Simulation summary

Task: estimate the PBE+D3(BJ) result for Ca3 La3 Sn2 [Pmmm] ((001) biaxial strain, ε = -3%).
Answer: theoretical energy band gap 0.00 eV

Q: What does HSE06@PBE give for Ga4 Mg1 O8 Zn1 [F-43m]?
A: The theoretical energy band gap is 4.61 eV.
As measured, Zn0.5Mg0.5Ga2O4 (alloy, spinel, Fd-3m) has a band gap of 4.75 eV (single crystal).

Q: What does SCAN give for Bi2 Ge2 S1 Te4 [Cm]?
A: The theoretical energy band gap is 0.37 eV.

Q: What does PBE+D4 give for 4H-gallium monoselenide?
A: The theoretical energy band gap is 0.78 eV.
Experiment gives GaSe (P63mc) a band gap of 3.0 eV (film, 2 layers, 77 K, scanning tunnelling spectroscopy).

Task: estimate the DFT (PBEsol) result for lead metastannate [P4mm].
Answer: theoretical energy band gap 1.20 eV
In the lab, PbSnO3 (Fd-3m) shows a band gap of 2.8 eV (powder, UV-vis diffuse reflectance).

Task: estimate the HSE06@PBE result for antifluorite dipotassium selenide [Fm-3m] ((001) biaxial strain, ε = +3%).
Answer: theoretical energy band gap 2.89 eV

Task: estimate the DFT (PBEsol) result for LiNbO3-type magnesium metasilicate (under uniaxial strain of -3% in the [0001] direction).
Answer: theoretical energy band gap 5.35 eV
Experimentally, unstrained MgSiO3 (enstatite, Pbca) has a band gap of 8.8 eV (300 K, normal-incidence specular reflectance).

Q: What does DFT (PBEsol) give for O1 S1 Zn2 [Cm] (+3% shear, axes [001] and [100])?
A: The theoretical energy band gap is 1.20 eV.
When ZnO0.5S0.5 (alloy) is measured, the band gap is 2.6 eV (film).

Task: estimate the WC result for CdZnO2 [P3m1] (at 20 GPa) (remark: doubtful: the gap is so narrow that the bands may be crossed or inverted).
Answer: theoretical energy band gap 0.02 eV

Task: estimate the PBE0 result for aluminum orthoniobate [Pbcn].
Answer: theoretical energy band gap 5.01 eV

Q: What does DFT (PBE) give for Pb2ZrTiO6 [Pmm2] (+1.5% biaxial strain in the (010) plane)?
A: The theoretical energy band gap is 2.36 eV.

Q: What does mBJ give for LiCa2ReO6 [Fm-3m]?
A: The theoretical energy band gap is 2.66 eV.

Q: What does HSEsol give for Al1 Ga1 In1 P3 [P3m1] ((0001) biaxial strain, ε = +1%)?
A: The theoretical energy band gap is 1.83 eV.

Q: What does PBEsol+D3(BJ) give for InGa5N6 [Cm] (+4.5% biaxial strain in the (001) plane)?
A: The theoretical energy band gap is 0.86 eV.

Task: estimate the DFT (PBE) result for Ir2 Mo1 Si2 Zr1 [Pmc21] (pressure: 4 GPa).
Answer: theoretical energy band gap 0.00 eV

Q: What does r2SCAN meta-GGA give for TiNiAl2 [Fm-3m] (at 4.5 GPa)?
A: The theoretical energy band gap is 0.00 eV.

Task: estimate the DFT (PBEsol) result for WMo2Si6 [C222] (-4.5% biaxial strain in the (001) plane, other dimensions held) (remark: doubtful: the gap is so narrow that the bands may be crossed or inverted).
Answer: theoretical energy band gap 0.03 eV

Task: estimate the HSE06 hybrid DFT result for Ga1 H1 Sn1 Sr1 [P3m1].
Answer: theoretical energy band gap 0.88 eV

Q: What does HSE06 hybrid DFT give for Mg2CdZnO4 [P4/mmm] (+3% biaxial strain in the (001) plane)?
A: The theoretical energy band gap is 1.49 eV.

Q: What does DFT (PBEsol) give for ordered NbAs0.25P0.75 [Pmm2] ((001) biaxial strain, ε = +2%)?
A: The theoretical energy band gap is 0.00 eV.

Task: estimate the DFT (PBEsol) result for Co3 Ni1 Si4 [R3] ((11-20) biaxial strain, ε = -1%).
Answer: theoretical energy band gap 0.00 eV

Q: What does DFT-LDA give for naquite (iron monosilicide) ((001) biaxial strain, ε∥ = +1.6%, ε⊥ = 0) (remark: doubtful: the gap is so narrow that the bands may be crossed or inverted)?
A: The theoretical energy band gap is 0.10 eV.
Measurements on unstrained FeSi (B20 cubic chiral, P213) find a band gap of 0.06 eV (single crystal, electrical resistivity).

Task: estimate the mBJ result for Sn3SO6 [P21/m].
Answer: theoretical energy band gap 2.74 eV

Q: What does GW (G₀W₀@LDA) give for CuAu-ordered GaP0.5As0.5?
A: The theoretical energy band gap is 1.60 eV.
Experimentally, GaP0.5As0.5 (alloy, F-43m) has a band gap of 2.0 eV (300 K).